Within r2SCAN, Ca2AuIn (P4/mmm) is found to have an interband ε2 at 3 eV of 7.1 and an interband ε2 at 5 eV of 3.8.
MnZr3Se6 (R-3) was studied in r2SCAN, where its elastic stiffness constant C15 equals 6.1 GPa.
Gd4Ni2Zn3 (P2/m) was studied in r2SCAN, where its magnetic moment per atom equals 0.00 μB per atom.
Within r2SCAN, ternary skutterudite Ge3Ir2Se3 is found to have a conduction-band effective mass parallel to the ab plane of 0.48 m₀ and a me* along c of 0.37 m₀.
VRu3Ga2 (P4/mmm) was studied in r2SCAN, where its average Bader volume per V atom equals 8.9 Å^3, its average Bader volume per Ru atom equals 16.6 Å^3 and its average Bader volume per Ga atom equals 11.0 Å^3.
Ca(HSeO3)2·H2O (P-1) was studied in r2SCAN, where its E_hull equals 0.0 meV/atom, its energy of cohesion equals 3.95 eV atom⁻¹ and its ρ equals 3.18 g/cm³.
Within r2SCAN, Cu6Zn2Ge (P-1) is found to have a calculated electronic band gap of 0.00 eV.
Mo12PtSi3 (Pmmm) was studied in r2SCAN, where its R at λ = 450 nm equals 61 %, its R at λ = 550 nm equals 62 %, its R at λ = 633 nm equals 64 % and its R at λ = 650 nm equals 64 %.
Within r2SCAN, LaZrGe (I4/mmm) is found to have a ΔHf of -0.75 eV atom⁻¹.
BaMg2Ag2Sn2 (R-3m) was studied in r2SCAN, where its perceptual lightness L* equals 74, its a* equals -1, its yellowness (b*) equals -4 and its CIELAB chroma equals 4.
Within r2SCAN, ZrTa6C3S6 (C2/m) is found to have an electric field gradient Vzz at Zr of -6.61 ×10²¹ V/m², a Zr-site field-gradient asymmetry parameter of 0.06, a Zr quadrupolar coupling magnitude of 28.1 MHz and a max. NQR freq. (Zr) of 8.43 MHz.
dibismuth triselenide (Bi2Se3) (C2/m) was studied in GW (G0W0 from r2SCAN), where its calculated smallest direct gap equals 0.93 eV, its quasiparticle renormalization factor Z at the VBM equals 0.74, its Z factor at the conduction band edge equals 0.78, its bandgap calculated with spin–orbit coupling (SOC) equals 0.66 eV and its calculated minimum direct band gap with spin-orbit coupling equals 0.69 eV. In experiments on Bi2Se3 (rhombohedral alpha, R-3m), the band gap is 0.35 eV. In experiments on Bi2Se3 (tetradymite type, R-3m), the band gap is 0.28 eV.